[DFT (PBE)] TiSiC2 (space group Cm), phosphorus atom occupying a carbon lattice site (PC) (site 8 of 8), 1 in every 24 substituted: calculated widest gap near the Fermi level = 0.471 eV, calculated gap between filled and empty levels = 0.000 eV
[hybrid DFT (HSE06)] MgBrI, 2D form: calculated widest gap near the Fermi level = 4.604 eV, calculated gap between filled and empty levels = 4.604 eV
[WC] Zn2SnGeO6 (space group R3), neutral Sn vacancy, 40-atom cell: calculated widest gap near the Fermi level = 1.530 eV, calculated gap between filled and empty levels = 0.000 eV
[DFT (PBEsol)] InAlO3 (space group R3c), gallium atom occupying an aluminum lattice site (GaAl), 1 in every 8 substituted: calculated widest gap near the Fermi level = 2.340 eV, calculated gap between filled and empty levels = 2.340 eV
[DFT (r2SCAN)] HfZrO4 (space group Pmn21), Ti substituting for Zr, 1 in 4: calculated widest gap near the Fermi level = 3.101 eV, calculated gap between filled and empty levels = 3.101 eV
[HSE06@PBE] In3GaSe4 (space group P3m1): calculated widest gap near the Fermi level = 1.003 eV, calculated gap between filled and empty levels = 1.003 eV
[DFT (PBEsol)] Ge7Si3 (space group R3m), neutral silicon-on-germanium antisite (SiGe) (site 5 of 7), supercell of 30 atoms: calculated widest gap near the Fermi level = 0.326 eV, calculated gap between filled and empty levels = 0.326 eV
[RPBE] K2BiNbO6 (space group Fm-3m) (remark: doubtful): calculated widest gap near the Fermi level = 1.058 eV
[DFT (PBEsol)] Ga3PAs2 (space group Cm), cadmium atom occupying a gallium lattice site (CdGa) (site 3 of 4), dopant: Cd, 16.7%: calculated widest gap near the Fermi level = 0.338 eV, calculated gap between filled and empty levels = 0.000 eV
[DFT (PBEsol)] Ti3SiO8 (space group P-4m2): calculated widest gap near the Fermi level = 3.387 eV, calculated gap between filled and empty levels = 3.387 eV
[vdW-DF-cx] SiGe (space group Cm): calculated widest gap near the Fermi level = 0.456 eV, calculated gap between filled and empty levels = 0.456 eV [measured: Si0.5Ge0.5 (alloy, amorphous): optical gap = 1.45 eV (film, hydrogenated a-Si,Ge:H, about 50 at.% Ge, glow discharge, Tauc plot)]
[hybrid DFT (HSE06)] potassium strontium orthovanadate (space group Pnma), lead atom occupying a strontium lattice site (Pb_Sr), 1 in every 4 substituted: calculated widest gap near the Fermi level = 4.981 eV, calculated gap between filled and empty levels = 4.981 eV
[hybrid DFT (HSE06)] WMo2Si6 (space group C222), neutral W-on-Mo antisite, 36-atom cell: calculated widest gap near the Fermi level = 0.352 eV, calculated gap between filled and empty levels = 0.352 eV
[r²SCAN+D3(BJ)-ATM] AlN (space group F-43m), P substituting for N, 1 in 27: calculated widest gap near the Fermi level = 2.818 eV, calculated gap between filled and empty levels = 2.818 eV [measured: undoped AlN (zincblende, F-43m): band gap = 5.34 eV]
[DFT (PBE)] MgCdTe2 (space group P-4m2): calculated widest gap near the Fermi level = 1.657 eV, calculated gap between filled and empty levels = 1.657 eV
[PBE+D3(BJ)] WMoS2Se2 (space group P-6m2), niobium atom occupying a molybdenum lattice site (NbMo), 1 in every 4 substituted: calculated widest gap near the Fermi level = 0.633 eV, calculated gap between filled and empty levels = 0.000 eV [measured: WMoS2Se2 (alloy, P63/mmc): optical gap = 1.74 eV (nanostructure, UV-Vis absorbance)]
[hybrid DFT (HSE06)] Cs3La3Si2I4 (space group Cc): calculated widest gap near the Fermi level = 1.028 eV, calculated gap between filled and empty levels = 1.028 eV
[DFT (r2SCAN)] Ge3Si13 (space group R3m): calculated widest gap near the Fermi level = 0.583 eV, calculated gap between filled and empty levels = 0.583 eV
[HSE06@PBE] sodium tetrahydridogallate (space group Cmcm): calculated widest gap near the Fermi level = 5.824 eV, calculated gap between filled and empty levels = 5.824 eV
[vdW-DF2] ScInGa2O6 (space group R3), lead atom occupying an indium lattice site (PbIn), 1 in every 4 substituted: calculated widest gap near the Fermi level = 1.504 eV, calculated gap between filled and empty levels = 0.000 eV
[SCAN] In2Al3As5 (space group Cm): calculated widest gap near the Fermi level = 1.307 eV, calculated gap between filled and empty levels = 1.307 eV
[TPSS] SrCaTi2O6 (space group I-42m), neutral vacancy on the titanium sublattice (VTi), supercell of 40 atoms: calculated widest gap near the Fermi level = 1.864 eV, calculated gap between filled and empty levels = 0.000 eV
[MS2] Ga3AlO6 (space group Cm): calculated widest gap near the Fermi level = 2.705 eV, calculated gap between filled and empty levels = 2.705 eV [measured: Al0.5Ga1.5O3 (alloy, monoclinic beta, C2/m): band gap = 5.15 eV (film, XPS energy loss onset)]
[DFT (r2SCAN)] chalcopyrite zinc germanium diarsenide, cadmium atom occupying a zinc lattice site (CdZn), 1 in every 8 substituted: calculated widest gap near the Fermi level = 0.486 eV, calculated gap between filled and empty levels = 0.486 eV [measured: undoped ZnGeAs2 (I-42d): band gap = 1.16 eV (thermal gap, extrapolated to 0 K, conductivity)]
[hybrid DFT (HSE06)] caesium iodate (space group R3m), phosphorus atom occupying an oxygen lattice site (PO), 1 in every 27 substituted (remark: doubtful): calculated widest gap near the Fermi level = 1.689 eV [measured: undoped CsIO3 (R3m): band gap = 4.2 eV (powder)]
[DFT (PBEsol)] LiBSiO4 (space group I-4), neutral oxygen interstitial (O_i), supercell of 35 atoms: calculated widest gap near the Fermi level = 4.186 eV, calculated gap between filled and empty levels = 4.186 eV
[HSEsol] molybdenum(IV) selenide, phosphorus atom occupying a selenium lattice site (PSe) in a sheet, 1 in every 24 substituted: calculated widest gap near the Fermi level = 1.627 eV, calculated gap between filled and empty levels = 0.348 eV, net spin moment of the cell = 1 μB, largest spin moment on one atom = 0.213 μB
[PW91] Zn2Sn3O8 (space group P63mc): calculated widest gap near the Fermi level = 1.467 eV, calculated gap between filled and empty levels = 1.467 eV
[HSE06@PBE] BiSbBr6 (space group R3): calculated widest gap near the Fermi level = 3.168 eV, calculated gap between filled and empty levels = 3.168 eV
[DFT (PBEsol)] AlGa3P4 (space group P-43m), neutral aluminum-on-phosphorus antisite (AlP), supercell of 32 atoms (remark: doubtful: the moment doesn't fit the electron count, so bands are partly filled on this k-mesh): calculated widest gap near the Fermi level = 0.467 eV, calculated gap between filled and empty levels = 0.000 eV
[hybrid DFT (HSE06)] alpha-Pb3V2O8 (space group C2): calculated widest gap near the Fermi level = 3.961 eV, calculated gap between filled and empty levels = 3.961 eV
[DFT (r2SCAN)] Sr3CaHF7 (space group Amm2): calculated widest gap near the Fermi level = 5.404 eV, calculated gap between filled and empty levels = 5.404 eV